Ba₄Se₂BrCl₃ (space group Cm, monoclinic), in the Sr₄Se₂BrCl₃ lattice by HISS => computed electronic band gap 4.2 eV
YNbO4 (space group P2/c), +2.4% uniaxial strain along [100] by r2SCAN (remark: without LO-TO splitting) => highest-frequency Γ mode without LO–TO splitting 794 1/cm [experiment: unstrained YNbO4 (M fergusonite (monoclinic), C2/c): highest zone-centre phonon = 815 cm⁻¹ (powder, Raman-active modes only, Raman spectroscopy)]
AgHg₂GaS₄ (space group I4̄2m, tetragonal) by HSE06 => electron effective mass m* 0.12 m_0
Ta₂Si (space group I4/mcm, tetragonal), -2.4% biaxial strain parallel to (110) by PET-OMAD-S (machine-learned potential) => lowest ω_opt(Γ) (< 0 if imaginary) 102.5 1/cm
ScBrI2 (space group Cm) by BEEF-vdW (remark: without LO-TO splitting) => highest-frequency Γ mode without LO–TO splitting 324 1/cm
In₄SeS₅ (space group Cm, monoclinic) by r2SCAN+D3(BJ)-ATM => formation energy -0.8 eV atom⁻¹
K₃LuBr₆ (space group R3, rhombohedral) by r2SCAN => lowest ω_opt(Γ) (< 0 if imaginary) 38.92 1/cm, mean electronic dielectric constant ε_∞ 2.620, directionally averaged long-wavelength refractive index 1.619, birefringence (n_e − n_o) -0.003
SrAlF₆ (space group Fm3̄m, cubic), +3.6% biaxial strain parallel to (001) by LDA => density of states within about 0.2 eV of the Fermi energy 1.731 states/eV per atom
HfO2 (space group Pca21) by LDA => computed electronic band gap 4.2 eV [experiment: HfO2 (phase not stated): band gap = 5.8 eV (approximate)]
ZnAl₄As₄Se (space group R3m, rhombohedral) by PET-OMat-S (machine-learned potential) => formation energy -0.5 eV atom⁻¹
B2 RhAl (space group Pm-3m), -1% biaxial strain in the (110) plane by HSE06 => volume per atom 13 Å3/atom
wurtzite CdS (space group P6₃mc, hexagonal), +2% axial strain in the [0001] direction by PBEsol => volume per atom 25 Å3/atom [experiment: unstrained CdS (P63mc): volume = 25.12 Å³/atom (diffraction)]
Ba₂AgAsO₆ (space group I4/m, tetragonal) by r2SCAN => volume per atom 14 Å3/atom
Ti4WNi3 (space group P4/mmm) by EAM (force field) (remark: doubtful: it relaxed to a cell whose proportions differ from the given one's by over 8%) => C44 93.25 GPa, VRH Poisson's ratio 0.330, longitudinal wave speed c_L in a polycrystal 5.331 km s⁻¹, v_t (polycrystal) 2.688 km s⁻¹, elastic-constant Debye temperature T_D 364.8 K
SnPbGe4 (space group Imm2) by PET-OMAD-S (machine-learned potential) => G_Hill 19.55 GPa, E_VRH 51.76 GPa, VRH Poisson's ratio 0.324, longitudinal wave speed c_L in a polycrystal 3.466 km s⁻¹, v_t (polycrystal) 1.769 km s⁻¹, elastic-constant Debye temperature T_D 195.9 K
Mg3ZrAu4 (space group Im-3m) by PBEsol => formation energy -0.5 eV atom⁻¹